We ran r2SCAN+D3(BJ) on ordered MoSe1.5Te0.5 [P-3m1, trigonal] and found that its volume is 21.6 Å³/atom. When Al2GaN3 [Cm, monoclinic] is calculated with DFT (PBEsol), the electron effective mass is 0.26 m_e. We ran DFT (PBEsol) on B32 InLi and found that its theoretical band gap is 0.00 eV. When GeSi5C5Sn [Pm, monoclinic] is calculated with DFT (PBEsol), the volume is 12.4 Å³/atom. When Al5Cr [P6322, hexagonal] (under biaxial strain of +0.75% in the (0001) plane) is calculated with SCAN, the density of states within about 0.4 eV of the Fermi level is 0.303 states/eV per atom. We ran PET-OMAD-S (machine-learned potential) on Zn4KAs3 [P4/mmm, tetragonal] and found that its volume is 21.1 Å³/atom. As measured, BeO (P63mc) has a refractive index of 1.724 (at 589 nm). As measured, BeO (bromellite, P63mc) has a size of the birefringence of 0.015 (at 589 nm). As measured, BeO (wurtzite, P63mc) has an electronic permittivity of 3. We ran DFT-LDA on BeO (beryllium monoxide) [Fm-3m, cubic] and found that its mean electronic relative permittivity is 3.671, its long-wavelength refractive index (mean over directions) is 1.916 and its birefringence (extraordinary less ordinary index) is 0.000. When cubic double perovskite AlSr2SbO6 (at 15 gigapascals) is calculated with rSCAN, the theoretical band gap is 3.44 eV. When Sn2SiGeO8 [Pmmm, orthorhombic] is calculated with PBE0@PBE, the theoretical smallest direct gap is 3.627 eV. We ran LDA+U on LiCrO2 [C2/m] and found that its magnetic moment is 0.00 μB/atom. We ran DFT (PBEsol) on TaSi4C5 [R3m, rhombohedral] and found that its density of states within about 0.2 eV of the Fermi level is 0.273 states/eV per atom. When ε-dititanium nitride (+1.5% [100] uniaxial strain) is calculated with MACE-MPA-0 (machine-learned potential), the lowest optical phonon at the zone centre (negative if imaginary) is 95.01 cm⁻¹. In experiments on unstrained SrTiO3 (cubic perovskite, Pm-3m), the highest zone-centre phonon is 546.1 cm⁻¹ (single crystal, 300 K, FTIR reflectivity). We ran DFT (PBEsol) on cubic SrTiO3 [Pm-3m] (+1.5% biaxial strain in the (001) plane) (remark: without LO-TO splitting) and found that its highest zone-center phonon is 536 cm-1. We ran vdW-DF on PbSnTe2 [P4/mmm] (-0.75% uniaxial strain along [100]) and found that its energy relative to the unstrained cell is 0.211 meV/atom and its uniaxial stress, positive in tension is -0.300 GPa. We ran DFT (PBE) on FeRbPBr [Cc, monoclinic] (+1% [001] uniaxial strain) (remark: doubtful) and found that its density of states within about 0.2 eV of the Fermi level is 0.697 states/eV per atom, its energy relative to the unstrained cell is 0.606 meV/atom and its uniaxial stress, positive in tension is 0.668 GPa. When gamma-molybdenum monocarbide (+1% uniaxial deformation along [0001], cell otherwise fixed) is calculated with MACE-MPA-0 (machine-learned potential) (remark: without LO-TO splitting), the highest zone-center phonon is 494 cm-1. When AlInSc2N4 [P2/m, monoclinic] (under biaxial strain of -2% in the (010) plane) is calculated with DFT (PBE), the longest distance from N to its first shell of neighbours is 2.285 Å and the strain normal to the (010) plane is 1.124 %. When Ga2SnO4 [Ama2, orthorhombic] is calculated with MACE-MPA-0 (machine-learned potential), the volume is 15.9 Å³/atom. We ran HSE06 hybrid DFT on tetragonal lead(II) titanate [P4mm, tetragonal] and found that its theoretical band gap is 2.88 eV. When RbCsTeI6 [F-43m, cubic] is calculated with DFT-LDA, the volume is 41.2 Å³/atom. We ran DFT (PBEsol) on Mn2CoNi [P2/m] and found that its lattice constant a is 4.185 Å, its lattice constant b is 2.423 Å, its lattice constant c is 4.249 Å, its density is 9.286 g/cm³, its mean distance to the nearest neighbour is 2.418 Å and its β of the conventional cell is 109.2 °. We ran CHGNet 0.3.0 (machine-learned potential) on ZrOS [P213] and found that its shear modulus (Hill average) is 14.42 GPa, its Young's modulus (Hill average) is 41.46 GPa, its elastic constant C11 is 118.8 GPa, its elastic constant C12 is 108.0 GPa, its elastic constant C44 is 27.12 GPa and its Poisson's ratio (Hill average) is 0.438. When Al8Co3Ir5 [Pmmm, orthorhombic] is calculated with SevenNet-l3i5 (machine-learned potential), the bulk modulus is 215 GPa. We ran vdW-DF2 on NaAgF2 [P3m1] and found that its theoretical band gap is 0.87 eV. We ran MACE-MPA-0 (machine-learned potential) on Na2O6IBr [Cm] and found that its volume is 22.3 Å³/atom. When CsAsBr4 [Cmmm, orthorhombic] (in the CsAsI4 lattice) is calculated with HSE06@PBE, the theoretical band gap is 2.20 eV. We ran DFT (PBEsol) on a sheet of CoC2N2S2 (+1.5% uniaxial strain in its plane, at right angles to a shortest lattice vector) and found that its work function is 4.88 eV. We ran DFT (PBEsol) on InTlN2 [Cm, monoclinic] (under +1.5% shear between [001] and [010]) and found that its energy relative to the unstrained cell is 0.471 meV/atom and its shear stress is 0.666 GPa. We ran DFT (PBEsol) on In2Sc5N7 [I-4m2] and found that its volume is 14.6 Å³/atom. We ran DFT (PBEsol) on Cu2InGaO4 [P-3m1] (+4.5% shear strain between [11-20] and [1-100]) and found that its energy relative to the unstrained cell is 3.970 meV/atom and its shear stress is 2.291 GPa. When Ti2NbHfSi4 [Pmm2, orthorhombic] (at 12 gigapascals) is calculated with DFT (PBE), the volume is 14.5 Å³/atom. Experiment gives unstrained MgI2 (P-3m1) a volume of 34.18 Å³/atom (150 K, diffraction). We ran DFT-LDA on CdI2-type magnesium diiodide (under biaxial strain of -2% in the (0001) plane) and found that its volume is 30.7 Å³/atom.